1. HfNbSi2O7 (space group C2): HSE06 computed electronic band gap 0.00 eV
2. lithium phosphate (space group I-42m): GAM (remark: without LO-TO splitting) maximum zone-center phonon frequency (no LO-TO splitting) 984 cm⁻¹ [experiment: Li3PO4 (Pnma): highest zone-centre phonon = 1153 cm⁻¹ (powder, infrared absorption)]
3. Hf3Ir6Zn2Ga (space group Immm): HSEsol cell volume per atom 15.1 A^3/atom
4. RbY2InS4 (space group P-6m2), +2% biaxial strain in the (11-20) plane, other dimensions held: optB88-vdW energy relative to the unstrained structure 6.659 meV per atom, average of the two in-plane principal stresses (tension taken as positive) 2.040 GPa
5. A15 Ti3Pt, +2% biaxial strain in the (111) plane, other dimensions held: HSE06 density of states N(E) averaged over approximately EF ± 0.2 eV 0.884 states/eV per atom, energy relative to the unstrained structure 13.95 meV per atom, average of the two in-plane principal stresses (tension taken as positive) 6.675 GPa
6. Hf4InGa (space group C2/m): HSE06 cell volume per atom 21.0 A^3/atom
7. HfPtAgCu (space group I-4m2): r2SCAN ΔHf -0.42 eV per atom
8. NiCu2Pt (space group P4/mmm), on the lattice of NiCu2In: r2SCAN magnetic moment 0.17 μB/atom
9. Cu2ZrSe3 (space group C2/m): PET-OMat-S (machine-learned potential) compression modulus 46 GPa
10. L12 CrPt3, +1.5% biaxial strain in the (001) plane, other dimensions held: PBEsol density of states N(E) averaged over approximately EF ± 0.2 eV 1.250 states/eV per atom, spin polarization around the Fermi energy 57.87 %, maximum local spin moment 2.744 Bohr magnetons, energy relative to the unstrained structure 11.54 meV per atom, average of the two in-plane principal stresses (tension taken as positive) 8.094 GPa [experiment: unstrained CrPt3 (Pm-3m): ordered moment = 2.88 μB (for Cr, polarized neutron diffraction)]
11. CuAu2AgIn (space group P3m1): r2SCAN ΔHf -0.03 eV per atom
12. LaCu3B (space group Pm-3m), on the lattice of LaRh3B: r2SCAN mean NN distance 2.305 Å, mean distance between the copper site and the 2 closest atoms 2.129 Å
13. KNa2POS3 (space group Cm), at 1.5 GPa: PBEsol (remark: doubtful: it relaxed to a cell whose proportions differ from the given one's by over 8%) static k value 8.9
14. Ga2InB2P5 (space group Cm): HSE06 computed smallest direct gap 0.871 eV, orientationally averaged effective hole mass (harmonic average) 0.381 m_e
15. antimony telluride (space group Fdd2): HSE06 length of lattice vector a 13.44 Å, unit-cell edge length b 13.52 Å, length of lattice vector c 7.775 Å, crystallographic density Dx 5.888 g/cc, mean NN distance 2.902 Å [experiment: Sb2Te3 (R-3m): density = 6.49 g/cm³]
16. MgPo (space group F-43m): HSE06 ΔHf -0.79 eV per atom
17. Sb2S2Se (space group R-3m), at 4.5 GPa: r²SCAN+rVV10 cell volume per atom 23.1 A^3/atom
18. YHfPt4Al2 (space group P-6m2): SCAN (remark: doubtful: it includes the strain energy of another functional's geometry) ΔHf -1.41 eV per atom
19. CsBrF2 (space group Pnnm): PBEsol cell volume per atom 27.3 A^3/atom
20. Sc5Ni3 (space group P4/mmm): HSE06 softest optical mode frequency at q = 0 (negative if unstable) 58.13 cm⁻¹
21. MnCo2Al4 (space group R-3m): BLYP (remark: not the ground state) density of states N(E) averaged over approximately EF ± 0.2 eV 0.426 states/eV per atom, spin polarization around the Fermi energy -14.88 %, maximum local spin moment 2.666 Bohr magnetons
22. Sn4PbSi3 (space group R3m): HSE06 computed electronic band gap 0.00 eV
23. hawleyite (cadmium sulfide), -1% biaxial strain in the (110) plane: r²SCAN-L energy relative to the unstrained structure 1.479 meV per atom, average of the two in-plane principal stresses (tension taken as positive) -0.815 GPa
24. Ba2HFCl2 (space group P-4m2): optB88-vdW (remark: without LO-TO splitting) maximum zone-center phonon frequency (no LO-TO splitting) 862 cm⁻¹
25. In3Ga3PAs5 (space group Pmm2): HISS+SOC electron effective mass 0.07 m_e
26. Mo5W3 (space group Cmmm): PET-MAD-S 1.6 (machine-learned potential) cell volume per atom 15.9 A^3/atom
27. GeSi5 (space group I-4m2): HSE06 computed electronic band gap 1.09 eV
28. Hf2Mo (space group Cmcm), on the lattice of Ta2Mo: rev-vdW-DF2 density of states N(E) averaged over approximately EF ± 0.2 eV 1.116 states/eV per atom
29. TaRhRuCu (space group F-43m): HSE06 cell volume per atom 14.1 A^3/atom
30. KNaYScS4 (space group P2/m): SOGGA orientationally averaged effective hole mass (harmonic average) 0.503 m_e
31. Cs2HgIBr3 (space group Immm): mBEEF ΔHf -1.39 eV per atom
32. SbGaAlAs3 (space group C2221): MACE-MPA-0 (machine-learned potential) (remark: doubtful: it relaxed to a cell whose proportions differ from the given one's by over 8%) ΔHf -0.13 eV per atom